| crystal | symmetry | case | experimental value | functional | volume per atom [Å3/atom] |
|---|---|---|---|---|---|
| CoNiAl2 | Fm-3m | - | - | r²SCAN | 11.7 |
| anti-CdI2-type Ag2F | - | - | volume 14.56 Å³/atom (diffraction) | r2SCAN+rVV10 | 14.5 |
| AcRh2Ge2 | I4/mmm, No. 139 | - | - | r²SCAN | 19.8 |
| K2Mg2Be3F12 | P213 | - | volume 12.67 Å³/atom (diffraction) | r²SCAN | 12.6 |
| Ra2Ir | Fm-3m, No. 225 | - | - | r2SCAN+rVV10 | 36.9 |
| SrCaNi4 | R-3m, No. 166 | - | - | r²SCAN | 15.8 |
| NaW4P5 | P6_3/mmc, No. 194 | non-spin-polarized | - | PBE | 15.9 |
| NaCl-type VH | - | - | - | r²SCAN | 7.5 |
| Be2SiO4 | R-3 | - | volume 8.82 Å³/atom (diffraction) | PBEsol | 8.8 |
| TcMn3Sb2 | P-4m2 | - | - | r²SCAN | 18.1 |
| MnAl6 | Cmcm | - | - | r²SCAN | 15.2 |
| AcRuSi | P4/nmm, No. 129 | - | - | r²SCAN | 24.2 |
| CeRuSn | Pnma, No. 62 | - | - | r²SCAN | 22.4 |
| KTeF5 | Pnma | - | KTeF5 (Pbcm): volume 17.39 Å³/atom (diffraction) | r²SCAN | 16.8 |
| MgZnO2 | C2/m, No. 12 | - | - | r²SCAN | 9.5 |
| LiPbF3 | Pm-3m, No. 221 | - | - | r²SCAN | 11.6 |
| Na2DyCl5 | P21/c | - | - | r2SCAN+rVV10 | 26.5 |
| β-NaFeO2-type LiInS2 | - | - | volume 22.43 Å³/atom (diffraction) | r²SCAN | 22.9 |
| LiCuTa2S4 | R-3m, No. 166 | - | - | BEEF-vdW | 17.0 |
| antifluorite K2Se | - | - | volume 37.69 Å³/atom (diffraction) | r2SCAN+rVV10 | 37.0 |
| K2CuRhCl6 | R-3 | - | - | rev-vdW-DF2 | 22.3 |
| CaIn2S4 | P-3m1, No. 164 | - | CaIn2S4 (Fd-3m): volume 22.33 Å³/atom (diffraction) | r2SCAN+rVV10 | 25.5 |
| Hf4Ni2C | Fd-3m, No. 227 | - | - | r²SCAN | 15.9 |
| ErZrRu2 | P4/mmm, No. 123 | - | - | PBEsol | 17.6 |